{"compound": "VSiP", "space_group": "P4/nmm", "method": "SevenNet-l3i5 (machine-learned potential)", "formation enthalpy [eV per atom]": -0.50}
{"compound": "Ag₇Al", "space_group": "Fm3̄m", "method": "PBEsol", "remark": "without LO-TO splitting", "highest Γ-point phonon frequency [cm^-1]": 199}
{"compound": "LiCa₂CuO₄", "space_group": "P4/mmm", "method": "HSE06", "computed electronic band gap [eV]": 1.77}
{"compound": "C₁₄H₁₂Cl₆Si₂", "space_group": "P1̄", "system": "external pressure of 1.5 GPa", "method": "HSE06+D3", "atomic volume [Å3/atom]": 12.2, "experiment": "C14H12Cl6Si2 (P-1) at ambient pressure: volume = 13.78 Å³/atom (293 K, diffraction)"}